According to DFT (PBE), ordered Ta0.25Nb0.75N (#25) (-3% biaxial strain in the (001) plane, other dimensions held) has a mean nearest-neighbor separation of 2.163 Å, a shortest bond length from Nb to its first coordination sphere of 2.161 Å and a longest Nb bond length in the first coordination shell of 2.185 Å. At the DFT (PBE) level, Hf2Ta3C5 (#12) (-3% uniaxial strain along [010]) shows a unit-cell edge length a of 10.19 Å, a unit-cell parameter b of 4.414 Å, a c-axis lattice parameter of 7.204 Å, a volumetric mass density of 13.90 g/cm³, a mean nearest-neighbor separation of 2.207 Å and a shortest bond length from Hf to its first coordination sphere of 2.207 Å. At the DFT (PBEsol) level, Ag3In4 (#139) shows a cell volume per atom of 21.3 Å³ per atom. At the DFT (LDA) level, WPtS2Te2 (#187) shows a density of electronic states g(E) within roughly 0.2 eV on either side of the Fermi level of 0.553 states/eV per atom. According to PET-OMAD-S+D3(BJ) (machine-learned potential), 3R-tungsten(IV) sulfide (#160) (remark: without LO-TO splitting) has a highest optical phonon frequency at Γ of 432 1/cm. In experiments on WS2 (P63/mmc), the highest zone-centre phonon is 438.3 cm⁻¹ (powder, 300 K, infrared reflectance). At the DFT (PBEsol) level, AgCu3O2 (#166) (at 8 GPa) shows a unit-cell edge length a of 5.405 Å, a volumetric mass density of 7.162 g/cm³, a mean nearest-neighbor separation of 1.861 Å, a shortest bond length from Ag to its first coordination sphere of 2.110 Å, a longest Ag bond length in the first coordination shell of 2.110 Å and a ΔV/V_0 of -7.260 %. At the DFT (PBE) level, CuCo7O8 (#166) (on the lattice of LiCo7O8) shows a magnetic moment of 0.01 Bohr magnetons per atom. At the DFT (LDA) level, ordered ZrSe0.5Te1.5 (#156) (P3m1 order with 20% unlike pairs) shows a density of electronic states g(E) within roughly 0.4 eV on either side of the Fermi level of 0.482 states/eV per atom. According to PBE+D3(BJ), bismuth(III) oxybromide (BiOBr) (#129) (on the lattice of BiOCl) has a conduction-band effective mass of 0.47 m0. According to DFT (PBEsol), ordered Sn0.5Ge0.5 (#22) has a density of electronic states g(E) within roughly 0.2 eV on either side of the Fermi level of 0.456 states/eV per atom. At the DFT (LDA) level, calcium titanium trioxide (CaTiO3) (#160) shows a cell volume per atom of 11.2 Å³ per atom. As measured, CaTiO3 (Pnma) has a volume of 11.18 Å³/atom (diffraction). At the DFT (PBE) level, mullite-type Bi2Al4O9 shows a calculated energy gap of 2.76 eV. At the DFT (LDA) level, ordered KTa0.5Nb0.5O3 (#38) shows a conduction-band effective mass of 0.43 m0. At the PW91 level, a 2D sheet of GeBiSbTe4 (remark: doubtful) shows an ionization energy of 5.27 eV. At the hybrid DFT (HSE06) level, Sc3Ga2AlN6 (#156) shows a calculated E_g^dir of 3.719 eV. According to SevenNet-l3i5 (machine-learned potential), monoclinic zirconium(IV) oxide (#14) (+1.2% uniaxial strain along [100]) has an E_strained − E_unstrained of 1.038 meV per atom and a uniaxial normal stress (compression negative) of 2.309 GPa.